DFT-r2SCAN run on K2LiYI6 [R3] finished: lowest optical phonon at the zone centre (negative if imaginary) = 26.48 cm⁻¹, mean electronic relative permittivity = 3.433, long-wavelength refractive index (mean over directions) = 1.853, birefringence (extraordinary less ordinary index) = 0.008
DFT-r2SCAN run on stannite Cu2CdGeSe4, +1.6% strain applied along the [100] axis (remark: without LO-TO splitting) finished: top optical phonon = 262 cm-1; vs experiment: unstrained Cu2CdGeSe4 (Pmn21): highest zone-centre phonon 277 cm⁻¹ (powder, 295 K, micro-Raman)